First-principles data

DFT-r2SCAN gives PdCaGe [Imm2] a mean atomic volume of 20 Å3/atom. r2SCAN+rVV10 gives Ba2CsAt5 [Immm] a mean atomic volume of 51 Å3/atom. r2SCAN+rVV10 gives PaNaCl14 [P1] a mean atomic volume of 29 Å3/atom. r2SCAN+U predicts that Cs2LiCeF6 [Fm-3m] has a mean atomic volume of 18 Å3/atom. DFT-r2SCAN gives AlInCaS4 [Cmcm] a mean atomic volume of 24 Å3/atom. r2SCAN+U gives Ba2Nb3WO12 [R-3m] a mean atomic volume of 16 Å3/atom. r2SCAN+rVV10 predicts that C16H18Br2N2Zn [P21/m] has a mean atomic volume of 11 Å3/atom. r2SCAN+rVV10 predicts that Ru(HF2)F3 [C2/c] has a mean atomic volume of 12 Å3/atom. r2SCAN+U predicts that Rb3AgPu2O9 [P-3m1] has a mean atomic volume of 16 Å3/atom. DFT-r2SCAN predicts that Zn4Ag [Immm] has a mean atomic volume of 15 Å3/atom. DFT-r2SCAN predicts that RbLiPu2S4 [Cmcm] has a mean atomic volume of 25 Å3/atom. r2SCAN+rVV10 gives C4H20FO4P [I41/a] a mean atomic volume of 8 Å3/atom. DFT-r2SCAN predicts that Nd5Ce3N8 [R-3m] has a mean atomic volume of 17 Å3/atom. DFT-r2SCAN predicts that Na3TiF8 [Cmcm] has a mean atomic volume of 13 Å3/atom. r2SCAN+U gives NpK2Cs3F9 [P-3m1] a mean atomic volume of 23 Å3/atom. r2SCAN+rVV10 predicts that AuBiTe [P3m1] has a mean atomic volume of 27 Å3/atom. DFT-r2SCAN gives Pd9ScSb2 [P4/mmm] a mean atomic volume of 16 Å3/atom. DFT-r2SCAN predicts that PbLi2SiSe3S [Cm] has a mean atomic volume of 23 Å3/atom. DFT-r2SCAN predicts that GaZn4Ag4 [I4/mmm] has a mean atomic volume of 16 Å3/atom. r2SCAN+rVV10 gives PuCeTl2Se4 [P2/m] a mean atomic volume of 30 Å3/atom. r2SCAN+rVV10 predicts that AuBiS2 [P1] has a mean atomic volume of 27 Å3/atom. DFT-r2SCAN gives Cr3GeN [Cmcm] a mean atomic volume of 12 Å3/atom. As measured, Cr3GeN (P-421m) has a volume of 11.59 Å³/atom (diffraction). DFT-r2SCAN gives Au2PdSr6N [P21/c] a mean atomic volume of 31 Å3/atom. DFT-r2SCAN predicts that LiSi2BO6 [P21] has a mean atomic volume of 11 Å3/atom. In experiments on it, the volume is 11.12 Å³/atom (diffraction). r2SCAN+U gives Mn2Na2O3 [P43212] a mean atomic volume of 13 Å3/atom. In the lab, it shows a volume of 13.95 Å³/atom (293 K, diffraction). DFT-r2SCAN gives Sc4Zn3Ge [R-3m] a mean atomic volume of 18 Å3/atom. r2SCAN+U predicts that PuHgTlBr6 [P-31c] has a mean atomic volume of 37 Å3/atom. DFT-r2SCAN gives Nb2PbF11 [Ibam] a mean atomic volume of 16 Å3/atom. r2SCAN+U+rVV10 predicts that VAg2KCl6 [R3] has a mean atomic volume of 25 Å3/atom. r2SCAN+rVV10 predicts that ThHSI [R3m] has a mean atomic volume of 25 Å3/atom. DFT-r2SCAN gives Fe5Co2 [I4/mmm] a mean atomic volume of 11 Å3/atom. DFT-r2SCAN predicts that In3Ir2Sr3 [C2/m] has a mean atomic volume of 28 Å3/atom.